DFT results

Within HSE06, indium oxide fluoride (space group Pmn2₁) is found to have a calculated Eg of 2.91 eV. Within HSE06, Pb16Ti15RuO48 (space group I4mm) is found to have a calculated Eg of 2.21 eV. CsTl₂NbS₄ (space group I4̄2m) was studied in HSE06 with spin-orbit coupling, where its calculated Eg equals 2.98 eV. Within HSE06+D3, MgSb₂Te₄ (space group R3̄m) is found to have a calculated Eg of 0.48 eV. Within DD-r2SCANH with spin-orbit coupling, In₁₀Si₂O₁₉ (space group Pm) is found to have a calculated Eg of 3.78 eV. ordered Mg₀.₂₅Zn₀.₇₅S (space group P4̄3m) was studied in G0W0 with spin-orbit coupling, where its calculated Eg equals 4.00 eV. Experiment gives Mg0.25Zn0.75S (alloy, P63mc) a band gap of 3.95 eV (film, 300 K, optical transmission). Within HSE06, Ag₄Hg₃Sn₂Se₉ (space group P1) is found to have a calculated Eg of 0.83 eV. Ca₂(O₂)F₂ (space group C2/m) was studied in HSE06, where its calculated Eg equals 5.84 eV. Within HSE06, elemental boron (space group Pnnm) is found to have a calculated Eg of 2.20 eV. Experiment gives B (Pnnm) a band gap of 2.1 eV (γ (orthorhombic)). Cu₂HgSnTeSe₃ (space group Cm) was studied in r2SCAN, where its calculated Eg equals 0.00 eV. Within r2SCANh, bixbyite indium sesquioxide is found to have a calculated Eg of 2.49 eV. Measurements on it find an optical gap of 3.7 eV. Within HSE06+D3, rhombohedral perovskite BiAlO₃ is found to have a calculated Eg of 4.10 eV. Within HSE06, ZrSn2O6 (space group Pbcn) is found to have a calculated Eg of 4.33 eV. Within HSE06, NaF (space group F-43m) is found to have a calculated Eg of 7.66 eV. Measurements on NaF (NaCl structure, Fm-3m) find a band gap of 11.6 eV. Within GW (G₀W₀@r2SCAN), rubidium cyanamide (space group C2/m) (start: r²SCAN) is found to have a calculated Eg of 5.49 eV. CsErCdTe₃ (space group Cmcm) was studied in HSE06 (remark: 4f levels left out), where its calculated Eg equals 2.20 eV.